Crystal, Space group, Case, Theory, Remark, Result, experiment
ordered SnGe₀.₅Si₁.₅N₄, Pm, -, PET-OMat-S (machine-learned potential), -, average volume per atom 13 Å3/atom, -
W6PdZn, P4/mmm, -, PBE, -, a-axis length 4.028 Å; lattice constant c 7.722 Å; ρ 16.90 g/cm3; average nearest-neighbor distance ⟨dNN⟩ 2.783 Å; smallest first-neighbour distance of zinc 2.776 Å; largest Zn–ligand distance in the first coordination shell 2.848 Å, -
Se, P3121, -, r2SCAN+rVV10, -, average volume per atom 27 Å3/atom, volume 26.10 Å³/atom (diffraction)
Sr₃Hf₂SnO₉, P3̄m1, -, HSE06@PBE, -, calculated electronic band gap 6.1 eV, -
hexagonal lanthanum trichloride, P6₃/m, (0001) plane strained biaxially by -0.8%, PBE, -, ΔE vs. the undeformed cell 0.559 meV per atom; mean in-plane normal stress in the tension-positive convention -0.302 GPa, -
NaCl-type scandium monoselenide, -, "uniaxial ε_[111] = +2.4%, ε⊥ = 0", PBE, -, average nearest-neighbor distance ⟨dNN⟩ 2.762 Å; smallest first-neighbour distance of selenium 2.762 Å; largest Se–ligand distance in the first coordination shell 2.762 Å, -
ZnInAlO₄, Imma, -, MACE-MPA-0 (machine-learned potential), -, average volume per atom 12 Å3/atom, -
K₄PbCSe, R3m, -, HSE06@PBE, -, calculated electronic band gap 1.7 eV, -
Al₃P₂As, P3m1, -, PBE, -, total (electronic + ionic) dielectric constant 11, -
3C-carborundum, F4̄3m, (001) plane strained biaxially by +1%, PBE0, -, calculated smallest valence-to-conduction band gap at the same k-point 6.405 eV, "unstrained SiC (cubic, F-43m): smallest direct gap 6.0 eV (300 K)"
InAlBi2, Pmmm, +3.6% shear strain between [001] and [100], PBE, -, mean density of states in a window of roughly ±0.2 eV centred on EF 0.453 states/eV per atom; average vF 9.560 10⁵ m/s; ΔE vs. the undeformed cell 1.803 meV per atom; shear component of the stress tensor 0.538 GPa, -
Ti2P4Se, P-6m2, -, PBEsol, -, average volume per atom 22 Å3/atom, -
ordered PbI₀.₂₅Br₁.₇₅, Cm, -, PET-OMAD-S (machine-learned potential), without LO-TO splitting, highest Γ-point phonon frequency 138 cm^-1, -
NbZr₃O₈, P4̄m2, (001) plane strained biaxially by -3%, PBEsol, -, average volume per atom 10 Å3/atom, -
KCNTe, Pbcm, -, PBEsol, -, average volume per atom 25 Å3/atom, -
germanous oxide, -, isolated sheet, PBEsol, doubtful, b lattice parameter 4.432 Å, -